Calculated properties

[GFN1-xTB (tight binding)] CuAu-ordered Ga0.5Al0.5As in #115, -1.2% (110) biaxial strain: energy relative to the unstrained cell = 1.756 meV/atom, mean in-plane stress, positive in tension = -1.043 GPa
[PET-OMAD-S (machine-learned potential)] L12 Al3Ti: shear modulus (Hill average) = 58.82 GPa, Young's modulus (Hill average) = 147.0 GPa, highest zone-centre vibration of the computed cell = 336.8 cm⁻¹, Poisson's ratio (Hill average) = 0.249, longitudinal speed of sound in a polycrystal = 7.122 km/s, transverse speed of sound in a polycrystal = 4.115 km/s [measured: Al3Ti (I4/mmm): Poisson's ratio 0.18; Al3Ti (tI8, I4/mmm): shear modulus 93 GPa (polycrystal, average of single-crystal constants); Al3Ti (I4/mmm): Young's modulus 215 GPa]
[PBEsol] rhombohedral AlBN2 in #160: elastic Debye temperature = 1079 K
[PET-MAD-S 1.6 (machine-learned potential)] zincblende GaN in #216: volume = 11 Å³ per atom [measured: GaN (P63mc): volume 11.52 Å³/atom (diffraction)]